Computed values

VTa2B2 (P4/mbm) by SCAN → calculated band gap 0.0 eV
rhombohedral ScAuO2 (R-3m) by DFT (PBEsol) → elastic constant C13 119.0 GPa, elastic constant C33 386.3 GPa, elastic constant C44 18.48 GPa, Poisson's ratio (Hill average) 0.368, longitudinal speed of sound in a polycrystal 4.986 km/s, transverse speed of sound in a polycrystal 2.276 km/s
tetragonal HfWNbC3 (I4mm) by DFT (r2SCAN) → volume 11 Å³/atom
DyIrSi3 (I4mm) by DFT (r2SCAN) (remark: doubtful: the cells may be in different spin or electronic states, so their differences needn't come from the stated change) → net moment 0.9 μB/atom
Cr (Im-3m) by PBEsol+DMFT → largest lasting moment of a d shell in the paramagnet 0.084 μB, largest instantaneous moment of a d shell 1.930 μB, mass enhancement of the quasiparticles 1.234
tetragonal YRu2GeAs (I4mm) by DFT (r2SCAN) → density of states within about 0.2 eV of the Fermi level 0.342 states/eV per atom
orthorhombic CuSbS (Pnma) by DFT (r2SCAN) → density 5.351 g/cm³, mean distance to the nearest neighbour 2.349 Å, lattice constant a 11.96 Å, lattice constant b 4.003 Å, lattice constant c 5.635 Å, mean distance from the S site to its 4 nearest neighbours 2.351 Å
monoclinic KRbSrZn2Se4 (Cm) by DFT (PBEsol) → static permittivity 11
rhombohedral In2Ga2SbN5 (R3m) by DFT (r2SCAN) → volume 14 Å³/atom
monoclinic Li4HfPtO6 (C2) by GW (G0W0 from r²SCAN) → calculated band gap 4.5 eV
tetragonal Pd3PtGeSi3 (P4mm) by r²SCAN+SOC (remark: doubtful: it includes the strain energy of another functional's geometry) → energy of formation -0.2 eV/atom
Ga2Sc3N5 (C2/m) by mBEEF → energy of formation -1.3 eV/atom
tetragonal LiCdPTe4 (I-4), [110] axis strained uniaxially by -2.4% by PET-OMat-S (machine-learned potential) (remark: without LO-TO splitting) → top optical phonon 340 cm-1
rhombohedral Ti7TaC4 (R3m) by DFT (r2SCAN) → volume 13 Å³/atom
hexagonal AgAlO2 (P63/mmc), [1-100] axis strained uniaxially by +2.25% by hybrid DFT (HSE06) → calculated band gap 2.9 eV; vs experimental value: unstrained AgAlO2 (Pna21): band gap = 2.95 eV (powder)
Mo2SiC (Imm2) by hybrid DFT (HSE06) → calculated band gap 0.0 eV